Computed values

LAK gives Zn5S3SeTe (space group Imm2) ((001) biaxial strain, ε = -0.5%) an electron effective mass of 0.18 m0.
r2SCAN gives HfCo (space group Pm-3m) (lattice fixed to that of TiCo) (remark: doubtful) a spin polarization ratio near the Fermi energy of 60.43 %.
SevenNet-l3i5 (machine-learned potential) predicts that PdAu (space group I4/mmm) has a ΔHf of -0.09 eV/atom.
GLLB-SC gives MgCd2BeTe4 (space group Cm) a computed energy gap of 2.27 eV.
SCAN gives rock-salt columbium carbide a cell volume per atom of 11.2 Å3/atom. In the lab, it shows a volume of 11.16 Å³/atom (diffraction).
SevenNet-l3i5 (machine-learned potential) gives RuCo2Ni2Si10 (space group R-3m) a ΔHf of -0.43 eV/atom.
PET-OMat-S (machine-learned potential) gives BaSn2Bi2 (space group P-3m1) a G_VRH of 4.48 GPa, a Hill-averaged Young's modulus of 12.67 GPa, a C11 of 38.76 GPa, a C12 of 36.15 GPa, a C13 of 15.54 GPa and a C33 of 25.76 GPa.
PBEsol predicts that CrCS (space group Pmn2_1) ((001)-plane biaxial strain: +1.6%, cell clamped out of plane) has a ⟨dNN⟩ of 1.807 Å, a shortest S–neighbor distance in the first coordination shell of 1.724 Å and a longest S bond length in the first coordination shell of 1.724 Å.
PBE predicts that δ-Ni2Al3 (space group P-3m1) has a D_calc of 4.744 g/cm3, a ⟨dNN⟩ of 2.444 Å, a lattice constant a of 4.042 Å, a c of 4.906 Å and an average of the 11 shortest interatomic distances from the Ni site of 2.553 Å. Experimentally, it has a density of 4.9 g/cm³ and a = 4.036, c = 4.9 Å (Ni2Al3 type).
PW91 gives infinite-layer CaCuO2 ((001) biaxial strain, ε = +3.6%) a cell volume per atom of 12.8 Å3/atom.
HSE06 gives zinc-blende beryllium selenide (space group F-43m) (under uniaxial strain of -2.4% in the [111] direction) a computed Eg (direct) of 5.394 eV. In experiments on unstrained BeSe (zincblende, F-43m), the smallest direct gap is 5.5 eV (direct gap at zone centre).
r2SCAN predicts that Co3PdMn2 (space group P3m1) has a mean density of states in a window of roughly ±0.2 eV centred on EF of 0.888 states/eV per atom, a spin polarization ratio near the Fermi energy of -23.69 % and a maximum local spin moment of 2.341 Bohr magnetons.
PBE gives 3C-germanium carbide ([111] axis strained by +3.6%, remaining dimensions unchanged) (remark: without LO-TO splitting) an ω_max(Γ) of 635 cm^-1.
PBEsol gives CuAlTi2O6 (space group R3) ((0001) biaxial strain, ε = -1.5%) (remark: doubtful) an electron effective mass of 2.84 m0.
r2SCAN gives Cu2ScAlO4 (space group P2/m) a computed Eg (direct) of 2.325 eV.
vdW-DF-cx gives Pt3TeSSe4 (space group Cm) a mean density of states in a window of roughly ±0.2 eV centred on EF of 0.262 states/eV per atom.
PBEsol predicts that Zn2SSe (space group P-4m2) has a direction-averaged hole mass mh (harmonic mean) of 0.293 m0.
PBE+SOC predicts that SrAuSi3 (space group I4mm) ((001) biaxial strain, ε = +2.25%) has a computed energy gap of 0.00 eV. In the lab, unstrained SrAuSi3 (BaNiSn3 type, I4mm) shows a band gap of 0 eV (a metal, no gap).
SCAN predicts that BaPbTi2O6 (space group P4mm) (remark: doubtful: it includes the strain energy of another functional's geometry) has a ΔHf of -3.00 eV/atom.
PBE predicts that Mn3O2F4 (space group Pmn2_1) has a ΔHf of -2.12 eV/atom.
PBE gives Cu3CdNiSe4 (space group P-43m) (remark: doubtful) a ΔHf of -0.17 eV/atom.
HSE06@PBE gives YTaO4 (space group P-4m2) a computed Eg (direct) of 4.822 eV. When YTaO4 (C2/c) is measured, the band gap is 5.0 eV (transmittance).
RPBE gives MnCdTe2 (space group P-3m1) (remark: without LO-TO splitting) an ω_max(Γ) of 155 cm^-1.
PBEsol gives α-trimagnesium diantimonide ((0001) biaxial strain, ε = -1.5%) a wavenumber of the lowest-lying optical phonon at the Brillouin zone centre (negative if imaginary) of 78.27 cm^-1.
r2SCAN predicts that Ge3Si3N8 (space group P-6) has a cell volume per atom of 11.3 Å3/atom.
PET-MAD-S 1.6+D3(BJ) (machine-learned potential) gives HfZrF8 (space group C222) a cell volume per atom of 12.0 Å3/atom.
PET-OMAD-S (machine-learned potential) predicts that TaVN2 (space group Pmm2) has a cell volume per atom of 9.6 Å3/atom.
vdW-DF predicts that LiNbCl6 (space group R-3) has an electron effective mass of 1.88 m0.
PBEsol gives InAlPAs (space group R3m) a D_calc of 4.266 g/cm3, a ⟨dNN⟩ of 2.431 Å, a lattice constant a of 4.090 Å, a c of 19.97 Å and an average of the 4 shortest interatomic distances from the As site of 2.522 Å.
SevenNet-0 (machine-learned potential) predicts that TiRh (space group P4/mmm) (+1.2% biaxial strain in the (001) plane) has a cell volume per atom of 15.1 Å3/atom. In experiments on unstrained TiRh (P4/mmm), the volume is 14.60 Å³/atom (diffraction).
PBEsol predicts that a two-dimensional (2D) nanosheet of Nb4SiS4 (remark: doubtful) has an electron work function of 5.42 eV.
PET-OMAD-S (machine-learned potential) gives IrRhCu6 (space group P-6m2) a cell volume per atom of 12.0 Å3/atom.